compound & symmetry & case & experiment & method & remark & E$_{vac}$ − E$_{VBM}$ [eV] \\
\hline
(010) alpha-lead difluoride surface & Pnma, #62 & 3.9 Å film & - & PBEsol & - & 6.84 \\
In5P2As3 & R3m & (11-20) surface, 8.5 Å film & - & r2SCAN & - & 5.26 \\
(11$\bar{2}$0) In1 K1 S2 surface & R$\bar{3}$m, #166 & 7.9 Å film & - & PBEsol & - & 5.10 \\
W2Mo3S3Se7 & Cm & sheet, 2 layers & - & r2SCANh & doubtful & 5.72 \\
(11$\bar{2}$0) ordered Ga$_{0.5}$Al$_{0.5}$P surface & P3m1, #156 & 5.8 Å film & - & PBEsol & - & 5.73 \\
InN & F-43m & (110) surface, 7.1 Å film & - & optB88-vdW & - & 5.41 \\
orthorhombic CaCl2 & Pnnm & (001) surface, 10.3 Å film & - & HSE06 & - & 7.69 \\
(100) ordered AlP$_{0.4}$As$_{0.6}$ surface & I$\bar{4}$m2, #119 & 7.9 Å film & - & WC & - & 5.35 \\
(001) baddeleyite-type titania surface & - & 9.9 Å film & TiO2 (P42/mnm): ionisation energy = 7.57 eV (single crystal, (001) face, UPS work function plus XPS valence-band edge) & HSE06 & doubtful: the cells may differ in a second way, such as a distortion that only some of them made, so their differences needn't come from the stated change & 8.69 \\
FeSe$_2$ (iron diselenide) & Pa$\bar{3}$, #205 & (001) facet, 11.4 Å film & - & revPBE & doubtful & 4.69 \\
In3Ga3Se4Te2 & - & sheet & - & r2SCAN & doubtful & 5.82 \\
Bi$_2$Se$_3$ (bismuth triselenide) & - & atomically thin sheet & - & PBE+D3(BJ) & - & 5.89 \\
MgSiO$_3$ (magnesium metasilicate) & - & thin (100)-oriented layer, about 12 Å thick (on the ordered crystal's own axes), with Se for the outermost O & - & PBE & - & 3.94 \\
AlAs (aluminium arsenide) & - & thin (10$\bar{1}$0)-oriented layer, about 14 Å thick, with P for the outermost As & - & PBE+D3(BJ) & - & 5.69 \\
(10$\bar{1}$0) 2H-carborundum surface & - & 8.0 Å film, hydrogen-capped & - & r2SCAN & - & 5.16 \\
ZrSiC2 & R3m & (11-20) surface, 6.6 Å film & - & optB88-vdW & - & 3.57 \\
CrO2 & - & (001) film, about 7 Å thick & - & PBE & - & 6.54 \\
(010) ordered Ga$_{0.75}$Al$_{0.25}$As surface & Cm, #8 & 4.1 Å film & - & HSE06@PBE & - & 5.73 \\
(11$\bar{2}$0) Al1 As1 In1 Sb1 surface & R3m, #160 & 4.3 Å film & - & HSEsol & - & 5.61 \\
BiSbTe3 & P2/m & sheet, 1 layer & - & PBE+D3 & - & 4.97 \\
(001) monoclinic zirconium oxide surface & - & 7.8 Å film & - & LDA & - & 7.53 \\
(010) Ge2 Sn1 Te3 surface & Cm, #8 & 4.3 Å film & - & PW91 & - & 4.37 \\
SrCaTi2O6 & I-42m & (100) surface, 8.1 Å film & - & PBE & - & 6.25 \\
(001) CaCl2-type calcium dibromide surface & Pnnm, #58 & 4.3 Å film & - & optB86b-vdW & - & 7.49 \\
Cd2V2O7 & C2/m & (110) surface, 11.1 Å film & - & PBE & - & 7.22 \\
ordered InSe$_{0.5}$S$_{0.5}$ & R3m, #160 & atomically thin sheet, 2 layers & - & r2SCAN+D3(BJ) & - & 6.08 \\
(0001) A-type lutetium(III) oxide surface & - & 11.4 Å film & - & PBEsol & - & 6.47 \\
O3 Pb1 Sn2 & P2$_1$/m, #11 & atomically thin sheet, 2 layers & - & PBE+D3(BJ) & - & 4.12 \\
ordered GeSe$_{0.5}$Te$_{0.5}$ & P2$_1$/m, #11 & atomically thin sheet, 2 layers & - & LDA & doubtful: the cells may differ in a second way, such as a distortion that only some of them made, so their differences needn't come from the stated change & 4.21 \\
Ga4AlAs5 & Cm & (010) surface, 6.0 Å film & - & LDA & - & 5.27 \\
Li$_2$GeO$_3$ (lithium metagermanate) & Cmc2$_1$, #36 & (100) facet, 4.8 Å film & - & HSE06@PBE & - & 7.40 \\
Mg4ZnO5 & C2/m & (100) surface, 17.2 Å film & - & PBEsol & - & 4.30 \\